DFT results

ordered Cd0.2Hg0.6Zn0.2S in R3m
functional: r2SCAN+rVV10
theoretical Eg: 0.32 eV

ScGa5N6 in P3m1
functional: PBEsol
ΔEf: -0.74 eV/atom

Pt4Au in I4/m
functional: EAM (force field)
lowest zone-centre optic mode frequency (negative when imaginary): 88.38 1/cm

LaAuOS in Cmme
functional: RS-DDH
theoretical minimum vertical band gap: 1.797 eV

Zn2InSb2 in P-3m1
functional: HSE06
C33: 63.87 GPa
C44: 7.85 GPa
νH: 0.366

Bi2PbSnO6 in R-3
functional: PET-MAD-S 1.6 (machine-learned potential)
atomic volume: 16.3 A^3/atom

SnSi11 in P-4m2
functional: TASK
average electron effective mass: 0.28 m_0

ZnTl2SiP4 in I-42m
functional: HSE06
theoretical Eg: 1.25 eV

ordered Mg0.5Cd0.5Se0.5Te0.5 in R3m
functional: PET-OMat-S (machine-learned potential)
compression modulus: 38 GPa

GaAl2N3 in Imm2, +2% biaxial (001) strain at constant perpendicular cell length
functional: DD-r2SCANH
theoretical Eg: 4.94 eV
measured: GaAl2N3 (alloy, P63mc): band gap 4.87 eV (film, optical transmittance and reflectance)

stannite Cu2HgSiTe4 in I-42m, +0.8% uniaxial strain along [100]
functional: PBEsol
lowest zone-centre optic mode frequency (negative when imaginary): 35.69 1/cm

MnHgCl2 in C2/m
functional: r²SCAN
maximum local spin moment: 4.556 μB

HfZrNbTe6 in P3m1, +1.6% biaxial (0001) strain at constant perpendicular cell length
functional: r2SCAN+rVV10
near-Fermi-level density of states (DOS, window half-width ≈ 0.2 eV): 0.425 states/eV per atom
energy difference ΔE with respect to the unstrained lattice: 4.991 meV/atom
average in-plane normal stress (+ tensile, − compressive): 1.622 GPa

CeAgO in P4/nmm
functional: MACE-MPA-0 (machine-learned potential)
lowest zone-centre optic mode frequency (negative when imaginary): 55.31 1/cm

ordered Sb2S0.5Se0.5Te2 in Pm
functional: r2SCAN+D3(BJ)
ΔEf: -0.16 eV/atom

α-vanadium(V) oxide
functional: PET-MAD-S 1.6 (machine-learned potential)
Tr(κL)/3 at 300 K: 5.022 W/(m·K)
average κL at 300 K (isotopically pure): 5.027 W/(m·K)
measured: thermal conductivity 4.4 W/(m K) (298 K)